Simulation summary

AlTa (#187) by LDA -> ρλ figure of merit for basal-plane transport 7.999 10⁻¹⁶ Ω m², ρλ figure of merit for c-axis transport 22.45 10⁻¹⁶ Ω m²
Lu3S2Te (#164) by PBEsol -> ρλ figure of merit for basal-plane transport 14.27 10⁻¹⁶ Ω m², ρλ figure of merit for c-axis transport 19.92 10⁻¹⁶ Ω m², VRH Poisson's ratio 0.300, polycrystalline P-wave velocity 4.023 km/s, polycrystalline shear wave velocity 2.149 km/s, θ_D from elastic constants 258.8 K
BaCu2Mg (#166) by r2SCAN -> ρλ figure of merit for basal-plane transport 12.12 10⁻¹⁶ Ω m², ρλ figure of merit for c-axis transport 21.32 10⁻¹⁶ Ω m²
PSnSr4 (#123) by PBEsol -> ρλ figure of merit for basal-plane transport 41.20 10⁻¹⁶ Ω m², ρλ figure of merit for c-axis transport 33.26 10⁻¹⁶ Ω m², VRH Poisson's ratio 0.270, polycrystalline P-wave velocity 3.762 km/s, polycrystalline shear wave velocity 2.111 km/s, θ_D from elastic constants 212.2 K
AlZr2 (#139) by r2SCAN -> ρλ figure of merit for basal-plane transport 9.500 10⁻¹⁶ Ω m², ρλ figure of merit for c-axis transport 19.15 10⁻¹⁶ Ω m²
BGa2LuRu2 (#123) by PBEsol -> ρλ figure of merit for basal-plane transport 20.41 10⁻¹⁶ Ω m², ρλ figure of merit for c-axis transport 24.98 10⁻¹⁶ Ω m², VRH Poisson's ratio 0.272, polycrystalline P-wave velocity 5.474 km/s, polycrystalline shear wave velocity 3.063 km/s, θ_D from elastic constants 411.2 K
AgCd2Zr (#123), on the lattice of ZrAgIn2 by r2SCAN -> ρλ figure of merit for basal-plane transport 10.50 10⁻¹⁶ Ω m², ρλ figure of merit for c-axis transport 9.357 10⁻¹⁶ Ω m²
body-centered cubic K, +2% biaxial strain in the (001) plane, other dimensions held by r2SCAN -> ρλ figure of merit for basal-plane transport 23.51 10⁻¹⁶ Ω m², ρλ figure of merit for c-axis transport 23.62 10⁻¹⁶ Ω m², strain energy per atom 1.432 meV atom⁻¹, average in-plane stress (tensile positive) 0.137 GPa
CuLa2Pd (#123) by GAM -> ρλ figure of merit for basal-plane transport 11.34 10⁻¹⁶ Ω m², ρλ figure of merit for c-axis transport 13.70 10⁻¹⁶ Ω m²
TiWSi (I4mm) by r2SCAN -> ρλ figure of merit for basal-plane transport 19.03 10⁻¹⁶ Ω m², ρλ figure of merit for c-axis transport 14.63 10⁻¹⁶ Ω m²
CaSn2Y (#123) by r2SCAN -> ρλ figure of merit for basal-plane transport 10.77 10⁻¹⁶ Ω m², ρλ figure of merit for c-axis transport 22.18 10⁻¹⁶ Ω m²
YScGa (P4/nmm) by PBEsol -> ρλ figure of merit for basal-plane transport 14.52 10⁻¹⁶ Ω m², ρλ figure of merit for c-axis transport 18.39 10⁻¹⁶ Ω m², VRH Poisson's ratio 0.322, polycrystalline P-wave velocity 4.574 km/s, polycrystalline shear wave velocity 2.346 km/s, θ_D from elastic constants 274.2 K
Pd, +1.5% biaxial strain in the (111) plane, other dimensions held by optB86b-vdW -> ρλ figure of merit for basal-plane transport 4.468 10⁻¹⁶ Ω m², ρλ figure of merit for c-axis transport 3.925 10⁻¹⁶ Ω m², strain energy per atom 8.487 meV atom⁻¹, average in-plane stress (tensile positive) 5.715 GPa
InPd2Sn (#123) by PBEsol -> ρλ figure of merit for basal-plane transport 10.63 10⁻¹⁶ Ω m², ρλ figure of merit for c-axis transport 12.67 10⁻¹⁶ Ω m², VRH Poisson's ratio 0.400, polycrystalline P-wave velocity 3.977 km/s, polycrystalline shear wave velocity 1.626 km/s, θ_D from elastic constants 210.7 K
SrPt3P (I4mm) by PBEsol -> ρλ figure of merit for basal-plane transport 16.84 10⁻¹⁶ Ω m², ρλ figure of merit for c-axis transport 8.556 10⁻¹⁶ Ω m², VRH Poisson's ratio 0.343, polycrystalline P-wave velocity 4.150 km/s, polycrystalline shear wave velocity 2.030 km/s, θ_D from elastic constants 259.8 K [measured: SrPt3P (tetragonal distorted antiperovskite (antipolar), P4/nmm): Debye temperature 190 K (ceramic, calorimetric, specific heat in 9 T field)]
AuRu (#164) by BEEF-vdW -> ρλ figure of merit for basal-plane transport 6.053 10⁻¹⁶ Ω m², ρλ figure of merit for c-axis transport 22.92 10⁻¹⁶ Ω m²